Li4Mn3NiO8 [R-3m, #166] | DFT-PBEsol (remark: not the ground state) | largest spin moment on one atom 2.174 μB
Co4InGaO7 [P63/mmc, #194] | PBE+U | largest spin moment on one atom 2.690 μB
HfMn6Sn6 [P6/mmm, #191] | DFT-PBEsol | largest spin moment on one atom 2.244 μB [lab value: ordered moment 2.18 μB (for Mn, at 2 K, by neutron diffraction)]
Sr2MnCu2O5 [Cmmm, #65] | DFT (r2SCAN) | largest spin moment on one atom 4.160 μB
NbCrN2 [P4/mmm, #123], +3% uniaxial strain along [100] | hybrid DFT (HSE06) | largest spin moment on one atom 3.032 μB
CrNbS2O10 [P4, #75] | DFT-PBEsol | largest spin moment on one atom 2.436 μB
CdNi3O4 [P1, #1] | PBE+U | largest spin moment on one atom 1.760 μB
Li2MnO2 [P-3m1, #164] | revTPSS | largest spin moment on one atom 4.407 μB
KLuMn2F8 [I422, #97] | DFT (r2SCAN) | largest spin moment on one atom 4.610 μB
EuFe2PAs [I4mm, #107], -2.4% uniaxial strain along [100] | r2SCAN+rVV10 | largest spin moment on one atom 6.443 μB
KLiMnO2 [C2/m, #12] | DFT (r2SCAN) | largest spin moment on one atom 4.300 μB
Mg6Ni16Ge7 [Fm-3m] | DFT-PBE | largest spin moment on one atom 0.000 μB